HSE06 run on YPdHgGe2 in I-4m2 finished: volume = 19.7 Å³ per atom
LDA run on NbW2S4Te2 in No. 8, under 4.5 GPa finished: volume = 18.3 Å³ per atom
LDA run on YCO3F in P-62m finished: volume = 10.3 Å³ per atom
PET-OMat-S (machine-learned potential) run on BaAuSi in No. 194 finished: volume = 27.6 Å³ per atom
PBEsol run on B2AlInPAs3 in No. 8 finished: volume = 18.5 Å³ per atom
r2SCAN run on VRh in No. 221 finished: volume = 13.9 Å³ per atom; vs measured: VRh (P4/mmm): volume 13.58 Å³/atom (diffraction)
BEEF-vdW run on ordered AuBr1.5Cl0.5 in No. 6 finished: volume = 33.7 Å³ per atom
r2SCAN run on HfPd5 in Cmmm finished: volume = 15.6 Å³ per atom
r2SCAN run on LaCN2F in No. 63 finished: volume = 13.2 Å³ per atom
HSE06 run on ordered GeAs0.25P0.75 in No. 107 finished: volume = 18.3 Å³ per atom
MEAM (force field) run on Mn3FeCo2Ni2 in No. 21 finished: volume = 11.6 Å³ per atom
BEEF-vdW run on ordered In0.5Al0.25Ga0.25Se in No. 121 finished: volume = 27.6 Å³ per atom